| Formula | Symmetry | Case | Functional | Result | experimental value |
|---|---|---|---|---|---|
| Sc2N | P6_3mc | - | r2SCAN | formation energy -1.43 eV/atom | - |
| CaPt2Au4 | I4/mmm | -2.4% uniaxial strain along [110] | r2SCAN | density of states within about 0.2 eV of the Fermi level 0.365 states/eV per atom; energy relative to the unstrained cell 5.496 meV/atom; uniaxial stress, positive in tension -4.199 GPa | - |
| Sb2Se2Te | R-3m | - | HSE06+D3 | volume 28.7 Å³/atom | Sb2Se2Te (R3m): volume = 28.79 Å³/atom (diffraction) |
| C4H9AsO4S | Pc | - | LDA | hole mass (harmonic mean over directions) 1.789 m_e | - |
| AgTlMnTe2 | F222 | at 1 GPa | HSE06 | calculated band gap 1.46 eV | - |
| C5H5N3O | P-1 | at 6 GPa | revPBE0 | calculated smallest direct gap 4.280 eV | - |
| UAsS | P4/nmm | - | PBEsol | calculated band gap 0.00 eV | band gap = 0 eV (a metal, no gap) |
| SrHgSn2 | Cmcm | - | r2SCAN | formation energy -0.39 eV/atom | - |